First-principles data

NdSb [P4/mmm] by r2SCAN+rVV10 => volume 28.6 Å³/atom; vs measured: NdSb (Fm-3m): volume 31.70 Å³/atom (diffraction)
AlFrTe$_2$ [C2/c, no. 15] by r2SCAN+rVV10 => volume 41.2 Å³/atom
Al$_5$CoCr [P4/mmm, no. 123] by r2SCAN => volume 14.8 Å³/atom
Mg$_6$Pd$_5$Rh [Cmmm, no. 65] by r2SCAN => volume 15.4 Å³/atom
Br$_2$Cl$_6$Cs$_3$U [C2/m, no. 12] by r2SCAN+U => volume 40.8 Å³/atom
GaMnPd$_{14}$ [P4/mmm, no. 123] by r2SCAN => volume 14.8 Å³/atom
In$_4$Ni$_2$Tm$_5$ [Pbam, no. 55] by r2SCAN => volume 22.2 Å³/atom
MgMnPd2 [P4/mmm] by r2SCAN => volume 15.3 Å³/atom
Ga$_3$MgRh$_4$ [Pmmm, no. 47] by r2SCAN => volume 13.7 Å³/atom
AuP$_2$Sr$_2$ [C2/m, no. 12] by r2SCAN+rVV10 => volume 24.3 Å³/atom
BCdF$_5$ [C2/c, no. 15] by r2SCAN => volume 14.3 Å³/atom
Cl$_6$Po$_2$Ta [P$\bar{1}$, no. 2] by r2SCAN+rVV10 => volume 28.8 Å³/atom
S$_3$ScZr [P$\bar{6}$c2, no. 188] by r2SCAN => volume 22.0 Å³/atom
Ba$_2$S$_4$Si [Ama2, no. 40] by r2SCAN+rVV10 => volume 28.0 Å³/atom
AsPd$_{12}$Sn$_3$ [P4/mmm, no. 123] by r2SCAN => volume 15.8 Å³/atom
Ag$_5$Y [C2/m, no. 12] by r2SCAN => volume 19.3 Å³/atom